When wurtzite BP [P63mc] is calculated with DFT-LDA, the atomic volume is 11 Å³/atom. In experiments on BP (F-43m), the volume is 11.77 Å³/atom (diffraction).
We ran DFT-LDA on ZrMn2O6 [P-31m] (at 5 GPa) (remark: not the ground state) and found that its largest local spin magnetic moment μ_spin is 2.333 μB.
When ScAg3As2O8 [C2/m] (+3% uniaxial strain along [010], other dimensions held) is calculated with HSE, the calculated energy band gap is 2.7 eV.
We ran GGA-PBEsol on NbCu [P4/mmm] and found that its minimum optical phonon frequency ω_min at the Γ point (imaginary modes negative) is 181.4 cm-1, its basal-plane resistivity due to electron-phonon scattering at room temperature is 10.64 μΩ cm, its e-ph resistivity at room temperature (I ∥ c) is 22.52 μΩ cm, its electron-phonon coupling constant λ is 0.648 and its electron mean free path λ (300 K) is 4.886 nm.
We ran MS1 on TiMoSi4C6 [Pmm2] and found that its calculated energy band gap is 0.0 eV.
We ran r²SCAN on Ca2Zn2S3Se [Pm] and found that its avg. NN distance at the Ca site (4 neighbors) is 2.779 Å.
When Na4GaI5 [I4/m] is calculated with SCAN, the harmonic mean of the directional hole effective masses is 0.559 m_e.
When SrPbCu2P2 [P-3m1] is calculated with r²SCAN, the DOS within ~0.2 eV of E_F is 0.245 states/eV per atom.
When La3ZnIn2 [P4/mmm] (+1.5% biaxial strain in the (001) plane) is calculated with DFT-LDA, the DOS within ~0.2 eV of E_F is 0.862 states/eV per atom, the strain-induced change in total energy is 1.717 meV atom⁻¹ and the average in-plane stress (tensile positive) is 0.708 GPa.
We ran PET-OMat-S (machine-learned potential) on Ba3SrZn2P2Sb2 [Pm] (on the lattice of Ba3SrZn2As2Sb2) (remark: without LO-TO splitting) and found that its highest optical phonon frequency at Γ is 324 cm-1.
We ran rVV10 on CB4Cl6O [R3m] (at 4.5 GPa) and found that its atomic volume is 17 Å³/atom. In experiments on CB4Cl6O (R3m) at ambient pressure, the volume is 22.69 Å³/atom (292 K, diffraction).
We ran AK13 on CrAlH6 [R-3] and found that its electron effective mass m* is 0.79 m_e.